{"formula": "Sc3BAlN5", "sg": "Cm", "xc": "HSE03", "computed lowest direct band-gap energy E_dir [eV]": 2.100}
{"formula": "alpha-Si3N4", "case": "under uniaxial strain of -1.5% in the [0001] direction", "xc": "HSE06@PBE", "computed E_gap [eV]": 5.9, "experiment": "unstrained Si3N4 (P31c): optical gap = 5.6 eV (powder, diffuse reflectance edge)"}
{"formula": "wurtzite AlSb", "case": "(0001) plane strained biaxially by +0.8%", "xc": "DFT-PBEsol", "remark": "without LO-TO splitting", "maximum zone-center phonon frequency (no LO-TO splitting) [cm^-1]": 316, "experiment": "unstrained AlSb (F-43m): highest zone-centre phonon = 319 cm⁻¹ (infrared reststrahlen reflectivity)"}
{"formula": "GeSi11", "sg": "Cm", "case": "-1.6% biaxial strain in the (001) plane", "xc": "MACE-MPA-0 (machine-learned potential)", "mean atomic volume [Å³/atom]": 20}
{"formula": "NiAgCuIn", "sg": "Pmmm", "case": "in the PtAgCuIn lattice", "xc": "DFT-PBEsol", "net magnetization [Bohr magnetons per atom]": 0.0}
{"formula": "NiAs-type PtSb", "xc": "SevenNet-0 (machine-learned potential)", "mean atomic volume [Å³/atom]": 21, "experiment": "volume = 20.20 Å³/atom (diffraction)"}
{"formula": "Sn3SeTe2", "sg": "I4/mmm", "case": "+5.4% shear strain between [001] and [100]", "xc": "PET-OMat-S (machine-learned potential)", "ΔE vs. the undeformed cell [meV per atom]": 2.686, "shear stress σ_s [GPa]": 0.520}
{"formula": "In2Ga2SSe3", "case": "2D sheet", "xc": "DFT-PBEsol", "computed E_gap [eV]": 1.7}
{"formula": "Eu3Ga4Si6", "sg": "P-3m1", "xc": "PBE+U", "net magnetization [Bohr magnetons per atom]": 1.6}
{"formula": "Mg3GeO4", "sg": "Cm", "case": "under 6 GPa pressure", "xc": "rev-vdW-DF2", "mean atomic volume [Å³/atom]": 10}
{"formula": "Si2CO6", "sg": "C2", "case": "under uniaxial strain of +2.4% in the [010] direction, other dimensions fixed", "xc": "PBE+D3", "hole effective mass (harmonic mean over directions) [m₀]": 2.679}
{"formula": "LiPt", "sg": "Pm-3m", "xc": "DFT-PBE", "remark": "doubtful", "average Fermi velocity [10⁵ m/s]": 9.624}
{"formula": "Mn2HgSeTe2", "sg": "P3m1", "xc": "DFT-PBEsol", "remark": "not the ground state", "net magnetization [Bohr magnetons per atom]": 1.6}
{"formula": "Ga5AlN6", "sg": "R3", "xc": "PBEsol0", "computed lowest direct band-gap energy E_dir [eV]": 4.234}
{"formula": "TaMo3S8", "case": "2D sheet, in the TaMo3Se8 lattice", "xc": "DFT-r2SCAN", "DOS near E_F (about ±0.2 eV) [states/eV per atom]": 0.204}
{"formula": "NbGe2", "sg": "Fddd", "xc": "PET-OMAD-S (machine-learned potential)", "mean atomic volume [Å³/atom]": 16}
{"formula": "Ba2AgAuAs2", "sg": "P-6m2", "xc": "MACE-MPA-0 (machine-learned potential)", "K_0 [GPa]": 48}
{"formula": "rhombohedral perovskite LaAlO3", "case": "(0001) plane strained biaxially by +1%", "xc": "DFT-PBEsol", "mean atomic volume [Å³/atom]": 11, "experiment": "unstrained LaAlO3 (R-3c): volume = 11.05 Å³/atom (diffraction)"}
{"formula": "Tl2HgBiF6", "sg": "Fm-3m", "xc": "revTPSS", "electronic DOS g(E_F) [states/eV per atom]": 0.274}
{"formula": "SnVH3", "sg": "Cmcm", "xc": "DFT-PBE", "DOS near E_F (about ±0.2 eV) [states/eV per atom]": 0.361, "spin polarization near the Fermi level [%]": 40.02, "largest atomic spin magnetic moment [μB]": 1.344}
{"formula": "MoWS2Se2", "sg": "P-6m2", "xc": "PBE+D3(BJ)", "hole effective mass (harmonic mean over directions) [m₀]": 0.755}
{"formula": "GaAlO3", "sg": "R3", "case": "+3% biaxial strain in the (0001) plane, other dimensions held", "xc": "DFT-PBE", "computed lowest direct band-gap energy E_dir [eV]": 3.455, "experiment": "GaAlO3 (alloy, R-3c): band gap = 6.45 eV (film, XPS energy-loss onset)"}
{"formula": "In3Al4P5As2", "sg": "Cm", "case": "+3.6% shear strain between [001] and [010]", "xc": "optB88-vdW", "m_e* [m₀]": 0.11}
{"formula": "Mn3Co3Sn2", "sg": "P4mm", "case": "under uniaxial strain of +1.5% in the [100] direction", "xc": "SevenNet-l3i5 (machine-learned potential)", "remark": "not the ground state", "mean atomic volume [Å³/atom]": 14}
{"formula": "HfSiCSn", "sg": "P3m1", "case": "on the lattice of GeSiCSn", "xc": "DFT-PBEsol", "mean nearest-neighbor separation [angstrom]": 2.234, "mean first-shell distance at the Hf site [angstrom]": 2.413}
{"formula": "ordered Sn0.5Si0.5O2", "sg": "F-43m", "case": "under 5 GPa pressure", "xc": "DFT-PBE", "m_e* [m₀]": 0.50}
{"formula": "In2GaAlAs2P2", "sg": "Pmm2", "case": "[100]–[010] shear strain: +1.5%", "xc": "DFT (LDA)", "m_e* [m₀]": 0.07}
{"formula": "Cu3Au-type HfRh3", "case": "(001) plane strained biaxially by -2.4%", "xc": "rev-vdW-DF2", "mean atomic volume [Å³/atom]": 15, "experiment": "unstrained HfRh3 (Pm-3m): volume = 14.96 Å³/atom (diffraction)"}
{"formula": "ZrO2", "sg": "P42/nmc", "case": "-2.4% uniaxial strain along [001]", "xc": "rigid-ion Morse (force field)", "remark": "doubtful: this method may have relaxed the cell to another structure than the given one", "lowest optical phonon frequency at Γ (imaginary shown as negative) [cm^-1]": 451.6}
{"formula": "K2Mn5Sn3", "sg": "I4/mmm", "xc": "DFT-PBE", "lattice parameter a [angstrom]": 4.674, "unit-cell edge length c [angstrom]": 22.37}
{"formula": "Ga3AlAs3Sb", "sg": "Pmm2", "xc": "DFT (LDA)", "mean atomic volume [Å³/atom]": 23}
{"formula": "CdHfMoO6", "sg": "P312", "xc": "DFT-PBEsol", "m_e* [m₀]": 1.26}